First-principles data

We ran DFT (LDA) on chalcopyrite AgGaSe2 (I-42d) (remark: doubtful: the gap is so narrow that the bands may be crossed or inverted) and found that its calculated bandgap is 0.11 eV. In experiments on it, the band gap is 1.7 eV (optical absorption edge). We ran HSE06@PBE on a (112̄0) slab of CuPt-ordered Al₀.₅Ga₀.₅As (6.1 Å thick film) and found that its calculated bandgap is 0.94 eV. We ran vdW-DF-C09 on a sheet of 1T-TiTe2 (P-3m1) (1 layer) and found that its calculated bandgap is 0.00 eV. As measured, bulk TiTe2 (P-3m1) has a band gap of 0 eV (metallic, no gap). We ran DFT (PBE) on the (100) surface of FeCo2Ni2 (C2/m) (14.2 Å film) and found that its calculated bandgap is 0.00 eV. When C14 Co₂Ta is calculated with DFT (PBEsol), the calculated bandgap is 0.00 eV. When a (100) slab of ordered In₀.₆Ga₀.₄P (#119) (6.1 Å thick film) is calculated with DFT (r2SCAN), the calculated bandgap is 0.72 eV. When a (001) slab of NbTa₂Si₆ (#21) (19.8 Å thick film) is calculated with DFT (PBE), the calculated bandgap is 0.00 eV. We ran BLYP on a (010) slab of ordered Zr₀.₅Ti₀.₅Si (#26) (10.3 Å thick film) and found that its calculated bandgap is 0.00 eV.